Computed values

crystal & space group & case & functional & remark & result & experiment \\
\hline
chalcopyrite CuGaSe$_{2}$ & - & (110)-oriented surface, 9.8 Å slab & DFT (PBE) & - & theoretical smallest direct gap 1.097 eV & bulk CuGaSe2 (I-42d): band gap 1.6 eV \\
Ga6P2As3Sb & Cm & - & PET-MAD-S 1.6 (machine-learned potential) & - & V/N 23 Å^3/atom & - \\
Ga2PSb & P3m1 & - & DFT (PBEsol) & - & lattice constant a 4.067 angstrom; lattice constant c 6.736 angstrom & - \\
Sn$_{3}$Ge$_{6}$Se$_{4}$S$_{2}$Te$_{3}$ & Cm, no. 8 & - & PET-OMAD-S (machine-learned potential) & - & VRH shear modulus G 21.40 GPa; VRH-averaged elastic modulus E 54.47 GPa; maximum zone-centre phonon frequency ω$_{max}$ of the modelled cell 213.6 cm-1; formation energy referenced to the P3m1 phases of SnGe$_{2}$Se$_{2}$Te and SnGe$_{2}$S$_{2}$Te 1.221 meV per atom; VRH Poisson's ratio 0.273; aggregate compressional wave velocity V$_{P}$ 3.404 km/s & - \\
C40 TaSi2 & P6222 & (0001) surface, 8.8 Å film & DFT (PBE) & - & near-Fermi-level density of states (DOS, window half-width ≈ 0.2 eV) 0.768 states/eV per atom & - \\
B$_{4}$SbP$_{3}$ & P-43m, no. 215 & neutral missing boron atom, 32-atom cell, chemical potentials of the pure elements & PET-OMat-S (machine-learned potential) & - & ΔE$_{f}$ 1.3 eV & - \\
Re$_{3}$Ir & I4/mmm, no. 139 & (100)-oriented surface, 7.7 Å slab & DFT (PBEsol) & - & theoretical VBM–CBM gap 0.0 eV & - \\
NbP & I4$_{1}$md, no. 109 & (110)-oriented surface, 4.7 Å slab & DFT (PBEsol) & - & WF 4.7 eV & - \\
rutile-type MgH$_{2}$ & - & - & PET-OMat-S (machine-learned potential) & - & V/N 10 Å^3/atom & volume 10.27 Å³/atom (diffraction) \\
TiTaW$_{2}$ & Cmm2, no. 35 & (010)-oriented surface, 4.6 Å slab & DFT (PBE) & - & WF 4.6 eV & - \\
InGaSbAs & R3m, no. 160 & substitutional tin on the indium site, 1 out of 7 & DFT (r2SCAN) & doubtful & near-Fermi-level density of states (DOS, window half-width ≈ 0.4 eV) 0.154 states/eV per atom & - \\
L12 Fe$_{3}$Ni & - & (111)-oriented surface, 6.2 Å slab & DFT (PBE) & - & net magnetic moment μ 2.2 μ_B/atom & - \\
Na$_{2}$BrCl & P4/mmm, no. 123 & - & DFT (PBEsol) & - & relative permittivity ε$_{r}$ (electronic contribution, averaged over directions) 2.747; static refractive index n(0) averaged over directions 1.657; n$_{e}$ − n$_{o}$ -0.003 & - \\
Fe2CoNi & Pmma & - & DFT (PBEsol) & - & heat of formation 0.0 eV atom⁻¹ & - \\
HfZr & P-6m2, no. 187 & substitutional tantalum on the hafnium site, 5.56% Ta doping & DFT (PBE) & - & near-Fermi-level density of states (DOS, window half-width ≈ 0.4 eV) 1.040 states/eV per atom & - \\
BiSbAs$_{2}$O$_{8}$ & Pm, no. 6 & - & hybrid DFT (HSE06) & - & theoretical VBM–CBM gap 4.5 eV & - \\
rammelsbergite (NiAs$_{2}$) & - & - & rSCAN & - & near-Fermi-level density of states (DOS, window half-width ≈ 0.4 eV) 0.340 states/eV per atom & - \\
HfTiGe$_{2}$Si$_{2}$ & F222, no. 22 & - & DFT (PBEsol) & - & V/N 16 Å^3/atom & - \\
GaAlP2 & R3m & (11-20) surface, 7.8 Å film & DFT (PBE) & - & average nearest-neighbour interatomic distance 2.353 angstrom; geometric slab thickness excluding atomic radii 6.257 angstrom; minimum interatomic distance 2.342 angstrom & - \\
ZrO$_{2}$ & - & slab model of the (001) surface, thickness ≈ 8 Å, Hf substituted for the outermost Zr & DFT (r2SCAN) & - & theoretical VBM–CBM gap 3.7 eV & - \\
HfSiO$_{4}$ & Cmmm, no. 65 & (010)-oriented surface, 16.3 Å slab & MS2 & - & theoretical VBM–CBM gap 1.6 eV & bulk HfSiO4 (amorphous): band gap 6.0 eV \\
Nb$_{4}$C$_{2}$PS & P-6m2, no. 187 & substitutional oxygen on the carbon site, (0001)-oriented, in-plane biaxial strain of +2.4%, 1 of 8 sites doped & DFT (PBE) & - & lattice constant a 3.382 angstrom; lattice constant c 11.44 angstrom; avg. dopant–NN distance (6 neighbors) 2.443 angstrom; atomic volume change ΔΩ/Ω$_{0}$ 0.411 % & - \\
Sr$_{2}$HfSnO$_{6}$ & I4/m, no. 87 & - & DFT (PBEsol) & - & frequency of the lowest Γ-point optical mode (negative values denote imaginary frequencies) -75.08 cm-1 & - \\
ScNbP$_{2}$Br$_{2}$ & Pm, no. 6 & - & HSE03 & - & theoretical VBM–CBM gap 1.0 eV & - \\
ScIn$_{3}$O$_{6}$ & R3, no. 146 & substitutional zinc on the indium site (site 3 of 3), 1 out of 12 & DFT (PBE) & - & total spin moment m$_{s}$ of the cell 1 μ_B; maximum local spin moment 0.119 μ_B & - \\
LuOF & R-3m & (0001) surface, 12.4 Å film & LDA (VWN) & doubtful: it includes the strain energy of another functional's geometry & surface energy σ 1.4 J/m^2 & - \\
W$_{2}$MoS$_{6}$ & Cm, no. 8 & free-standing 2D crystal, 3-layer slab & PBE+D3(BJ) & doubtful & ionization energy 5.2 eV & - \\
Mg$_{2}$SnGeO$_{6}$ & R3, no. 146 & neutral missing tin atom, 40-site supercell & DFT (PBE) & - & theoretical maximum gap around the Fermi energy 2.076 eV; theoretical energy gap between occupied and unoccupied states 0.000 eV & - \\
BaPbTi$_{2}$O$_{6}$ & R3m, no. 160 & - & rSCAN & - & theoretical VBM–CBM gap 2.9 eV & - \\
3C-GaP & - & (110)-oriented surface, 7.7 Å slab & PBE+D4 & - & ionization energy 5.3 eV & ionisation energy 6.01 eV ((110) face) \\
Ba$_{2}$CdAs$_{2}$ & Cmc2$_{1}$, no. 36 & (100)-oriented surface, 6.8 Å slab & WC & doubtful: it includes the strain energy of another functional's geometry & surface energy σ 0.8 J/m^2 & - \\
PtNiSi$_{2}$ & Pmn2$_{1}$, no. 31 & (100)-oriented surface, 5.2 Å slab & DFT (PBEsol) & - & WF 4.8 eV & - \\